Calculated properties

hexagonal RbAu5 [P6/mmm]; r²SCAN; volume per atom: 22.0 Å3/atom [measured: volume 21.29 Å³/atom (diffraction)]